First-principles data

compound & space group & case & theory & remark & calculated band gap [eV] & observed \\
\hline
zinc-blende indium nitride & - & start: HSE06 & GW (G0W0@HSE06) & - & 0.7 & band gap 0.61 eV (zincblende, direct) \\
CdGaPS & R3m, no. 160 & - & HSE06 & - & 2.1 & - \\
Tb3Si2S8I & C2/c & - & HSE06 & 4f levels left out & 3.4 & - \\
Tb4RuGa12 & Im-3m & - & r²SCAN & 4f levels left out & 0.0 & - \\
ordered GeSe$_{0.2}$S$_{0.8}$ & P2$_{1}$/c, no. 14 & - & HSE06 & - & 1.6 & - \\
MgSc$_{2}$Te$_{4}$ & Fd-3m, no. 227 & - & HSE06 & - & 1.1 & - \\
RbCu$_{2}$I$_{3}$ & Cmcm, no. 63 & - & HSE06 & - & 3.6 & - \\
Sb$_{3}$AsTe$_{6}$ & P2$_{1}$/m, no. 11 & - & HSE06 & - & 0.4 & - \\
Ga35CrN36 & Cm & - & HSE06 & - & 1.8 & - \\
Ag$_{2}$CdSiS$_{4}$ & Pc, no. 7 & - & HSE06 & - & 2.6 & Ag2CdSiS4 (Pmn21): band gap 2.56 eV (powder, diffuse reflectance) \\
Ti2TaC3 & Immm & - & r²SCAN & - & 0.0 & - \\
gallium monoxide (GaO) & Imm2, no. 44 & - & an optimally tuned hybrid with spin-orbit coupling & - & 4.0 & - \\